Simulation summary

Formula	Space group	System	Functional	Result	experiment
alpha-Al2O3	R-3c	F on O's site next to Ti on Al's site	HSE06 hybrid DFT	binding energy (positive if they attract) (Fermi level at the valence band's top) -0.52 eV; binding energy (positive if they attract) (Fermi level at mid-gap) 0.06 eV; binding energy (positive if they attract) (Fermi level at the conduction band's bottom) 0.83 eV; binding energy (positive if they attract) (between neutral defects) 2.63 eV	-
ZnTe (zinc telluride)	#63	-	r2SCAN+rVV10	theoretical band gap 0.00 eV	ZnTe (F-43m): band gap 2.39 eV (2 K)
Fe2VSi	#225	(100) facet, half a layer of Fe termination above VSi	r2SCAN meta-GGA	tensile surface stress averaged over directions 3.4 N/m	-
CaTi5O11	Pnma	(010) surface, ending in O over O and Ti2O	r2SCAN meta-GGA	outer atoms move out from slab middle (O) 0.03 Å	-